First-principles data

As measured, Ru (P63/mmc) has a volume of 13.55 Å³/atom (diffraction). When Ru is calculated with EAM (force field), the cell volume per atom is 13.6 A^3/atom.

When pseudobrookite-type TiAl2O5 is calculated with SevenNet-0 (machine-learned potential), the cell volume per atom is 10.5 A^3/atom.

When In2PAs (Pm) is calculated with GFN1-xTB (tight binding), the cell volume per atom is 27.3 A^3/atom.

When HgCd3SeS3 (Pm) is calculated with PET-MAD-S 1.6+D3(BJ) (machine-learned potential), the cell volume per atom is 26.0 A^3/atom.

When ordered SnSe0.5Te0.5 (R-3m) is calculated with PET-OMAD-S (machine-learned potential), the cell volume per atom is 28.6 A^3/atom.

In the lab, AlScO3 (Pnma) shows a volume of 9.30 Å³/atom (diffraction). We ran rigid-ion Morse (force field) on AlScO3 perovskite (Pnma) and found that its cell volume per atom is 9.5 A^3/atom.

We ran EAM (force field) on Cu3Fe (P4/mmm) and found that its cell volume per atom is 11.9 A^3/atom.

We ran GGA-PBEsol on Pb2Au4AsP2Sb (Cm) and found that its cell volume per atom is 23.7 A^3/atom.

When marcasite-type FeP2 is calculated with GGA-PBEsol, the cell volume per atom is 12.4 A^3/atom.

Experimentally, ZrNCl (R-3m) has a volume of 17.29 Å³/atom (diffraction). We ran r2SCAN+rVV10 on ZrNCl (R-3m) and found that its cell volume per atom is 17.3 A^3/atom.

We ran GGA-PBEsol on In2YNa3S6 (C2/m) and found that its cell volume per atom is 21.2 A^3/atom.

When Cd4Rb3KCl12 (Im-3m) is calculated with GGA-PBE, the cell volume per atom is 29.1 A^3/atom.

In experiments on CrN (Fm-3m), the volume is 8.92 Å³/atom (diffraction). We ran GGA-PBE on CrN (P-6m2) and found that its cell volume per atom is 8.1 A^3/atom.

We ran GGA-PBE on ordered Sr0.5Ca0.5Mg2 (P6_3mc) and found that its cell volume per atom is 29.8 A^3/atom.

When Ta3MoWC5 (Imm2) is calculated with PET-MAD-S 1.6 (machine-learned potential), the cell volume per atom is 10.8 A^3/atom.

We ran MACE-MPA-0 (machine-learned potential) on TiZrSr2O6 (P4mm) and found that its cell volume per atom is 13.8 A^3/atom.

We ran GGA-PBE on SnCe2SiO8 (I-4m2) and found that its cell volume per atom is 14.3 A^3/atom.

We ran MACE-MPA-0+D3(BJ) (machine-learned potential) on PbGeAs2 (Cm) and found that its cell volume per atom is 25.4 A^3/atom.

When SiSSe (Pc) is calculated with DFT-LDA, the cell volume per atom is 22.6 A^3/atom.

We ran r2SCAN+rVV10 on MnCrAl2O4Cl4 (Fmm2) and found that its cell volume per atom is 15.3 A^3/atom.

When Sc8Te (P-62m) is calculated with r2SCAN meta-GGA, the cell volume per atom is 24.5 A^3/atom.

We ran GGA-PBEsol on InGaAsSb (P3m1) and found that its cell volume per atom is 28.5 A^3/atom.

We ran r2SCAN meta-GGA on BiPbSbO3S3 (P1) and found that its cell volume per atom is 19.9 A^3/atom.

We ran GGA-PBEsol on Mg3Zn2O5 (I4/mmm) and found that its cell volume per atom is 9.5 A^3/atom.

When Ti2SrBaTe6 (P-6m2) is calculated with MACE-MPA-0 (machine-learned potential), the cell volume per atom is 31.2 A^3/atom.

In experiments on Pt (Fm-3m), the volume is 15.08 Å³/atom (diffraction). We ran optB88-vdW on Pt (Fm-3m) and found that its cell volume per atom is 15.8 A^3/atom.

When In3Y5O12 (P1) is calculated with GGA-PBEsol, the cell volume per atom is 13.2 A^3/atom.

We ran GGA-PBEsol on NaLi2Sc3N3Cl3 (Cm) and found that its cell volume per atom is 14.7 A^3/atom.

When SnC (P3m1) is calculated with GGA-PBE, the cell volume per atom is 16.9 A^3/atom.

When ordered W0.5Mo0.5S2 (C2/m) is calculated with MACE-MPA-0+D3(BJ) (machine-learned potential), the cell volume per atom is 18.0 A^3/atom.

We ran PET-OMAD-S (machine-learned potential) on ordered Zr0.5Ti0.5N (Pmmn) and found that its cell volume per atom is 10.6 A^3/atom.

When InSbSe3 (R3m) is calculated with PBE+D3(BJ), the cell volume per atom is 25.6 A^3/atom.